Calculated properties

Compound, Symmetry, System, Method, Remark, Result, observed
In5GaN6, P31m, -, PBEsol+D3, -, theoretical bandgap energy 0.00 eV, -
CaKCO3F, "P-6m2, #187", -, r2SCAN+D3(BJ)-ATM, -, V/N 14.1 Å³/atom, "volume = 14.32 Å³/atom (293 K, diffraction)"
TiP, "P63/mmc, #194", "neutral vacant phosphorus site (Va_P) (site 2 of 2), simulation box of 32 atoms", PBEsol, -, mean outward NN displacement Δr around the defect 0.026 Å; maximum host-atom displacement 0.046 Å, -
GaInS3, "R3c, #161", "lead dopant on a gallium site (Pb_Ga), on 1 of 8 sublattice sites", PBEsol, doubtful, substitution energy 1.27 eV, -
ordered W0.75Mo0.25S2, "Imm2, #44", -, PBE+D3(BJ), -, V/N 17.4 Å³/atom, -
CsCl-type RuSi, -, "(110) surface plane, 6.1 Å thick layer", optB88-vdW, doubtful: it includes the strain energy of another functional's geometry, surface energy σ 1.68 J/m2, -
ordered AlSe0.5S0.5, "R3m, #160", "free-standing 2D crystal, 2 monolayers", PBE+D3(BJ), -, energy of cleavage 0.29 J/m2, -
YSc4N5, C2/m, "Ti substituting for Sc (site 2 of 2), 1 in 12", r2SCAN, -, lattice constant a 10.71 Å; b-axis length 3.230 Å; c-axis lattice parameter 7.935 Å; mean distance between the dopant and its 6 nearest neighbours 2.189 Å; change in cell volume per atom -1.493 %, -
ordered Mg0.25Cd0.25Zn0.5S, "P3m1, #156", "ε_biaxial = +1.5%, strain plane (0001)", PBEsol, -, theoretical max. energy gap near EF 1.605 eV; theoretical HOMO-LUMO energy gap ΔEHL 1.605 eV, -
In2AlN3, P3m1, "Ge substituting for Al, 1 in 4", vdW-DF-C09, doubtful: it includes the strain energy of another functional's geometry, substitution energy 3.01 eV, -
TiHfN, "Cmmm, #65", "niobium dopant on a hafnium site (Nb_Hf), on 1 of 8 sublattice sites", WC, -, average DOS within approximately ±0.4 eV of the Fermi level 0.473 states/eV per atom, -
ordered Si0.5Sn0.5, "P63/mmc, #194", "(0001) surface plane, H-passivated thin film, t = 13.8 Å", TPSS, -, theoretical bandgap energy 0.55 eV, -
TiGe2O6, "C2/c, #15", -, rigid-ion Morse (force field), -, V/N 12.9 Å³/atom, -
Ca2TeSe, P4/mmm, -, LAK, -, V/N 30.2 Å³/atom, -
ordered Mg0.4Hg0.2Zn0.4Te, "Cm, #8", "neutral vacant tellurium site (Va_Te) (site 4 of 5), simulation box of 30 atoms", LDA, -, theoretical max. energy gap near EF 0.862 eV; theoretical HOMO-LUMO energy gap ΔEHL 0.862 eV, -
ZrSe3, "P21/m, #11", "free-standing 2D crystal, 1 layer thick", PBE+D3(BJ), -, CBM depth below vacuum 4.93 eV, -